Simulation summary

Task: estimate the PW91 result for a (100) film of VO2 (about 11 Å thick, with Se for the outermost O).
Answer: net magnetic moment μ 0.34 μB per atom

Q: What does PBEsol give for Al3GaLi4O8 in #5?
A: The formation energy from the elements is -2.58 eV/atom.

Task: estimate the HSEsol result for the GeO4Si (100) surface in #113 (6.5 Å thick film).
Answer: calculated band gap 4.83 eV

Experiment gives AgAlS2 (I-42d) a volume of 20.80 Å³/atom (diffraction).
Q: What does SevenNet-l3i5+D3(BJ) (machine-learned potential) give for chalcopyrite AgAlS2?
A: The volume is 20.9 A^3/atom.